DFT results

- trinickel boride [Pnma]: the RPA on formation and cohesion (on PBEsol's orbitals) ACFDT-RPA formation energy -0.18 eV per atom; vs experiment: formation enthalpy -88.9 kJ/mol (orthorhombic, 298 K)
- Zr2NCl2 [P-3m1]: r²SCAN+rVV10 computed VBM–CBM gap 0.00 eV
- Mg7Ag [Im-3m]: r2SCAN meta-GGA total magnetic moment per atom 0.00 μB/atom
- Na3LiCl4 [Pm-3m]: the RPA on the volume (on PBEsol's orbitals) RPA equilibrium volume 20.75 Å^3/atom
- AgFe2OF5 [Imm2]: HSE06 hybrid DFT computed minimum direct energy gap 3.69 eV, mass density 4.66 g/cm^3
- Ba2AsCl [I41/amd]: r²SCAN+rVV10 mass density 4.47 g/cm^3, energy above the convex hull of competing phases -16 meV per atom, cohesion energy 4.24 eV per atom
- MnNiGe [R3m]: r2SCAN meta-GGA heat of formation -0.28 eV per atom
- Na(NH3)H [Cc]: r2SCAN meta-GGA total magnetic moment per atom 0.00 μB/atom
- MnSnO3(OH) [Cc]: r²SCAN+rVV10 atomic volume 9.8 Å^3/atom
- (CNCl)(CCl4) [P21/m]: r²SCAN+D4 mass density 1.81 g/cm^3, energy above the convex hull of competing phases 180 meV per atom
- body-centered cubic phosphorus: r²SCAN+rVV10 computed VBM–CBM gap 0.00 eV; vs experiment: P (orthorhombic black phosphorus (A17), Cmce): band gap 0.35 eV
- SnV2TcO8 [C2/m]: r²SCAN+U heat of formation -2.15 eV per atom
- half-Heusler NaMgP: r²SCANh atomic volume 21.0 Å^3/atom
- Co6Fe3S8 [R-3m]: GGA-PBE atomic volume 13.8 Å^3/atom
- LaTh2O4N [Imm2]: HSE06 hybrid DFT computed minimum direct energy gap 3.26 eV
- Li2MnF4 [I4/mmm]: GGA-PBE atomic volume 11.3 Å^3/atom
- LiNi3 [Pm-3m]: r2SCAN meta-GGA total magnetic moment per atom 0.41 μB/atom
- CrP2O6 [C2/c]: r²SCAN+U heat of formation -2.34 eV per atom
- rhombohedral BiAlO3: r2SCAN meta-GGA atomic volume 11.1 Å^3/atom
- Ba2LaCuInO7 [I4mm]: r2SCAN meta-GGA atomic volume 14.5 Å^3/atom
- Li2Ni3O6 [C2/m]: r²SCANh highest magnetic moment on any atom 0.88 Bohr magnetons, Js 0.00 T
- Li11Co2N7 [P1]: r2SCAN meta-GGA mass density 2.58 g/cm^3, cohesion energy 3.40 eV per atom
- ErOBr [P4/nmm]: GGA-PBE heat of formation -2.94 eV per atom
- BaBe2(BO3)2 [Fddd]: an optimally tuned hybrid with spin-orbit coupling computed VBM–CBM gap 9.15 eV